Simulation summary

formula; space group; system; lab value; method; remark; mean atomic volume [Å³/atom]
B11 TiAg; P4/nmm; -0.75% biaxial strain in the (001) plane; unstrained TiAg (P4/mmm): volume = 17.17 Å³/atom (diffraction); PW91; -; 17.3
orthorhombic CHf2N3SiTi3; Imm2; P = 4.5 GPa; -; PET-OMAD-S (machine-learned potential); -; 12.2
orthorhombic Lu2In3Sn3 intermetallic; Pmm2; -; -; WC; -; 24.1
tetragonal silver(I,III) oxide; P42/mmc; -; AgO (C2/c): volume = 13.33 Å³/atom (diffraction); DFT (LDA); -; 14.0
SbGa2BN4; Cm; at 5 GPa; -; DFT-PBEsol; -; 10.6
cubic tin dioxide; Fd-3m; -; SnO2 (P42/mnm): volume = 11.91 Å³/atom (diffraction); WC; -; 29.1
hexagonal indium gallium iron telluride In2GaFeTe6; P-6m2; -; -; MACE-MPA-0 (machine-learned potential); -; 31.2
anti-CdCl2-type caesium oxide; R-3m; -1.2% (0001) biaxial strain; unstrained Cs2O (R-3m): volume = 33.10 Å³/atom (diffraction); MS2; -; 34.6
body-centered cubic strontium; -; +1.6% (001) biaxial strain; unstrained Sr (Fm-3m): volume = 56.32 Å³/atom (diffraction); DFT-PBEsol; -; 51.6
orthorhombic TiMoCoAl intermetallic; Pmmm; -; -; DFT-PBE; -; 14.0
cubic lithium copper sulfide LiCuS; F-43m; -; -; r²SCAN+D3(BJ); -; 13.7
Sc2Li2Sn; P4/mbm; -; -; PET-OMat-S (machine-learned potential); -; 20.2
orthorhombic Al4As2PSb; Pmm2; +2.4% strain applied along the [100] axis; -; GFN1-xTB (tight binding); -; 22.5
trigonal ordered GaP0.5As0.5; P3m1; +1.6% (0001) biaxial strain; -; DFT-PBEsol; -; 21.9
monoclinic platinum palladium nickel silicide PtPdNi2Si4; Pm; -; -; revPBE; -; 14.0
ScInN2; I41/amd; -; -; PET-OMAD-S (machine-learned potential); -; 11.9
B2 cobalt aluminide; -; P = 1.5 GPa; -; PET-OMAD-S (machine-learned potential); -; 11.1
η-NRu2Zr4; -; P = 16 GPa; -; DFT-PBEsol; -; 15.3
CdHgSSe; P3m1; -; -; PET-OMAD-S+D3(BJ) (machine-learned potential); -; 25.9
rhombohedral ordered Ge0.7Si0.3; R3m; +0.5% (11-20) biaxial strain; -; Tersoff (force field); -; 22.0
rhombohedral ordered Al1.5Ga0.5O3; R-3; +2% (0001) biaxial strain; -; DFT-PBEsol; -; 9.1
cubic FeRu intermetallic; Pm-3m; -; -; DFT-PBEsol; not the ground state; 12.4
monoclinic ordered GaAs0.8Sb0.2; Cm; +4.5% strain applied along the [010] axis; -; GFN1-xTB (tight binding); -; 25.5
cubic GdPtHgMg intermetallic; F-43m; P = 4.5 GPa; -; DFT-PBE; -; 20.4
Ba3CaCl8; Pm-3m; -; -; PET-MAD-S 1.6+D3(BJ) (machine-learned potential); -; 30.4
hexagonal lithium lead germanide LiPbGe; P63/mmc; -; -; DFT-r2SCAN; -; 22.5
orthorhombic Fe2PtNi intermetallic; Pmmm; -; -; DFT-PBEsol; -; 12.1
rhombohedral potassium titanium sulfide KTiS2; R-3m; -3% (11-20) biaxial strain; -; DFT-PBE; -; 20.2
orthorhombic Li2NiO2; -; -; volume = 9.39 Å³/atom (diffraction); DFT-r2SCAN; -; 9.2
Na4AsBr; I4/mmm; -3% biaxial strain in the (001) plane; -; PET-OMAD-S (machine-learned potential); -; 26.7
tetragonal ordered Sc0.5Ga0.5N; P4/mmm; +3% (001) biaxial strain; -; DFT-PBE; -; 11.2
trigonal PdNiBi2 intermetallic; P-3m1; -; -; DFT-PBE; -; 21.6